Simulation summary

compound  symmetry  case  observed  functional  remark  result
KCoO2  #129  (001)-plane biaxial strain: +2%  -  r2SCAN  not the ground state; doubtful: two programs disagree under PBEsol; without LO-TO splitting  highest optical phonon frequency at Γ 781 cm-1
ordered Mg0.75Cd0.25O  #65  under 15 GPa pressure  -  r2SCAN+rVV10  -  volume per atom 10 A^3/atom
CrB-type ZrAl  #63  -  -  PBEsol  -  density of states within about 0.2 eV of the Fermi energy 0.750 states/eV per atom; mean Fermi velocity ⟨v_F⟩ 3.881 10⁵ m/s; arithmetic mean of the Voigt and Reuss shear moduli 70.16 GPa; VRH Young's modulus 174.6 GPa; Poisson's ratio from the Hill-averaged bulk and shear moduli 0.244; polycrystalline longitudinal sound velocity 6.373 km s⁻¹
AlBNP  #25  [001] axis strained uniaxially by +2.4%  -  optB86b-vdW  -  density of states within about 0.2 eV of the Fermi energy 0.180 states/eV per atom; mean Fermi velocity ⟨v_F⟩ 7.824 10⁵ m/s
CdZn2HgSeTe3  #8  (001)-plane biaxial strain: +2%  -  r2SCAN  -  theoretical smallest direct gap 0.738 eV
ordered Si0.4Ge0.6  #166  -  -  r2SCAN  -  volumetric mass density 4.201 g/cm3; average nearest-neighbour interatomic distance 2.395 angstrom; lattice parameter along the a axis 3.943 angstrom; lattice parameter c 48.27 angstrom; ⟨d_NN⟩ (Si site, 4-fold coordination) 2.392 angstrom
GaAl4P5  I-4m2  -  -  r2SCAN  doubtful  average electron effective mass 0.33 m₀
BaMgAu2Zn2  #12  -  -  r2SCAN  -  theoretical VBM–CBM gap 0.0 eV
Fe2NiGa  F-43m  -  a = 5.776 Å (inverse Heusler, Hg2CuTi type, XRD refinement)  r2SCAN  -  lattice parameter along the a axis 5.722 angstrom; volumetric mass density 8.511 g/cm3; average nearest-neighbour interatomic distance 2.478 angstrom
NbZnPt2  P4/mmm  -  -  PBEsol+DMFT  -  largest persistent d-electron local moment in the paramagnet 0.283 μ_B; highest instantaneous on-site magnetic moment of the d electrons 1.774 μ_B; m*/m_band 1.143
Ru3NbN4  #221  -  -  GAM  doubtful: the cell is unstable against strain in DFT  elastic modulus C11 417.3 GPa; elastic modulus C12 176.6 GPa; elastic modulus C44 -39.96 GPa
Ru4RhPt  P-6m2  -  -  r2SCAN  -  lattice parameter along the a axis 2.718 angstrom; lattice parameter c 13.00 angstrom; volumetric mass density 14.03 g/cm3; average nearest-neighbour interatomic distance 2.618 angstrom
rhombohedral bismuth(III) telluride  #166  [1-100] axis strained uniaxially by -2.4%  -  r2SCAN+D4  -  total energy per atom referenced to zero strain 3.309 meV per atom; axial stress under uniaxial loading (tensile positive) -1.223 GPa
Nb4Mn  #87  -  -  LDA  -  density of states within about 0.2 eV of the Fermi energy 0.912 states/eV per atom
ordered SbSe0.5S1.5  #8  -  -  PET-MAD-S 1.6+D3(BJ) (machine-learned potential)  -  E_f -0.3 eV per atom
Ba2Al3Si  #187  -  -  PET-OMAD-S (machine-learned potential)  -  bulk modulus K 40 GPa
CaMnF6  #148  [0001] axis strained uniaxially by -3%  unstrained CaMnF6 (LiSbF6 type, R-3): a = 5.21, c = 14.13 Å, density = 3.07 g/cm³ (powder, X-ray density)  HSE06  -  lattice parameter along the a axis 5.641 angstrom; lattice parameter c 13.64 angstrom; volumetric mass density 2.771 g/cm3; average nearest-neighbour interatomic distance 1.856 angstrom; shortest bond length from Ca to its first coordination sphere 2.260 angstrom; distance from Ca to its farthest first-shell neighbor 2.260 angstrom
Ag3TiF7  #160  [11-20] axis strained uniaxially by +2%  -  r2SCAN+rVV10  -  total energy per atom referenced to zero strain 0.778 meV per atom; axial stress under uniaxial loading (tensile positive) 0.938 GPa
HfCuSn  #186  -  -  LDA  -  density of states within about 0.2 eV of the Fermi energy 0.394 states/eV per atom
La3LuS6  #156  -  -  PBEsol  -  static ε_r 20
RbZnAs  #194  -  -  LDA  -  Debye temperature derived from elastic moduli 261.3 K
CsKLi2O2  #8  at the lattice parameters of CsKIn2O2  -  r2SCAN  -  wavenumber of the lowest-lying optical phonon at the Brillouin zone centre (negative if imaginary) 51.28 cm-1
Cs2K2BeAs2  #166  -  -  PBEsol  -  elastic modulus C33 34.76 GPa; elastic modulus C44 2.41 GPa; Poisson's ratio from the Hill-averaged bulk and shear moduli 0.351
Sr2PtZnN  P4/mmm  -  -  HSE06  -  E_f -0.4 eV per atom
ordered Sc0.5Al0.5N  #38  -  -  PET-OMAD-S (machine-learned potential)  -  E_f -1.6 eV per atom
Cs4Pt2S2TeSe  #8  -  -  GW (G0W0@r2SCAN)  -  theoretical VBM–CBM gap 2.4 eV
Al4NPAs2  #82  -  -  r2SCAN  without LO-TO splitting  highest optical phonon frequency at Γ 583 cm-1
In4BSb5  #44  (001)-plane biaxial strain: +0.5%  -  HSE06  -  volume per atom 31 A^3/atom
MgCdPbZnSe4  #82  -  -  r2SCAN  -  directional harmonic mean hole mass ⟨1/m_h*⟩⁻¹ 0.684 m₀; highest phonon frequency at q = 0 for the cell used in the calculation 265.6 cm-1; E_mix (ref. Mg2PbZnSe4 and Cd2PbZnSe4, both I-42m) 0.242 meV per atom
Al5AsSb4  R3m  -  -  HSE06  -  theoretical smallest direct gap 1.087 eV; directional harmonic mean hole mass ⟨1/m_h*⟩⁻¹ 0.216 m₀
RbKSeS  #156  -  -  HLE17  -  directional harmonic mean hole mass ⟨1/m_h*⟩⁻¹ 2.875 m₀
MgZn5O6  #164  [0001] axis strained uniaxially by +1%  -  PBEsol  -  volume per atom 10 A^3/atom